crystal	space group	case	theory	result	observed
Ti2HfC	P6_3/mmc, no. 194	-	HSE06	cell volume per atom 15.2 Å^3/atom	-
RuZn7	Fm-3m, no. 225	-	vdW-DF3-opt1	average DOS within approximately ±0.2 eV of the Fermi level 0.487 states/eV per atom	-
half-Heusler LuNiSb	F-43m	-	GGA-PBEsol	cell volume per atom 19.6 Å^3/atom	volume = 20.04 Å³/atom (diffraction)
TiTaSi	I4/mmm, no. 139	-	PET-OMAD-S (machine-learned potential)	cell volume per atom 16.3 Å^3/atom	-
PdAl3Bi3	I4mm	-	GGA-PBEsol	cell volume per atom 21.9 Å^3/atom	-
MgZn5S5Se	P3m1, no. 156	-	mTASK	orientationally averaged effective hole mass (harmonic average) 0.507 m_0	-
Sr2SH2	P-3m1	-	vdW-DF-cx	bulk modulus K 43 GPa	-
Na2H11PO8	Pmn2_1, no. 31	[100] axis strained uniaxially by +1.5%	r²SCAN+D3(BJ)	lowest ω_opt(Γ) (< 0 if imaginary) 55.38 1/cm	-
HfCo2Ga	P4_2/mmc, no. 131	-	SCAN+rVV10	average DOS within approximately ±0.4 eV of the Fermi level 0.393 states/eV per atom; spin polarization near the Fermi level 30.75 %; largest local magnetic moment (spin contribution) 0.901 μB	-
Nb3Si2	P4/mbm	-	SG4	average DOS within approximately ±0.2 eV of the Fermi level 0.695 states/eV per atom; modulus of rigidity (Hill average) 122.5 GPa; isotropic Young's modulus in the Voigt–Reuss–Hill (VRH) scheme 307.2 GPa; elastic constant C11 371.2 GPa; elastic constant C12 138.8 GPa; elastic constant C13 137.2 GPa	-
SiO2	P-3m1, no. 164	-	N12-SX	calculated minimum vertical band gap 9.205 eV	SiO2 (P42/mnm): optical gap = 8.75 eV (single crystal, 290 K, optical absorption threshold)
Li2HPS4	P1, no. 1	-3% strain along the [100] axis, no transverse cell relaxation	HSE06	avg. NN distance rNN 1.940 angstrom	-
TiPt2S2Se4	P3m1	-	rev-vdW-DF2	average DOS within approximately ±0.2 eV of the Fermi level 0.303 states/eV per atom	-
MoIrCo6	P4/mmm	-	PET-OMat-S (machine-learned potential)	cell volume per atom 11.6 Å^3/atom	-
Ti4Ni2Si3Ge	Amm2, no. 38	-	N12	ΔHf -0.91 eV per atom	-
CS2	Pnma, no. 62	-	r²SCAN+D3(BJ)	lowest ω_opt(Γ) (< 0 if imaginary) 22.85 1/cm	-
C22H12Se4	P-1, no. 2	-	rev-vdW-DF2	CBM effective mass 1.99 m_0	-
In3Y4Fe2	P2/m, no. 10	-	r²SCAN	mean first-shell distance at the In site 3.422 angstrom	-
Ni8Mg	I4/mmm, no. 139	-	r²SCAN	shear sound speed (polycrystalline) 3.314 km s⁻¹; Debye temperature ΘD from the average sound velocity 493.7 K	-
MnAgTl2Te4	I-42m, no. 121	-	GAM	net spin moment 0.55 μB/atom	-
CsDyS2	R-3m, no. 166	in the unit cell of CsLuS2	GGA-PBEsol	net spin moment 1.25 μB/atom	-
DyHgPb	F-43m	-	r²SCAN	cell volume per atom 29.5 Å^3/atom	-
Cu3Au-type MnPt3	-	-	revTPSS	ΔHf -0.37 eV per atom	-
C28H30O2S2	P-1	at 1 GPa	PET-MAD-S 1.6+D3(BJ) (machine-learned potential)	lowest ω_opt(Γ) (< 0 if imaginary) 38.38 1/cm	-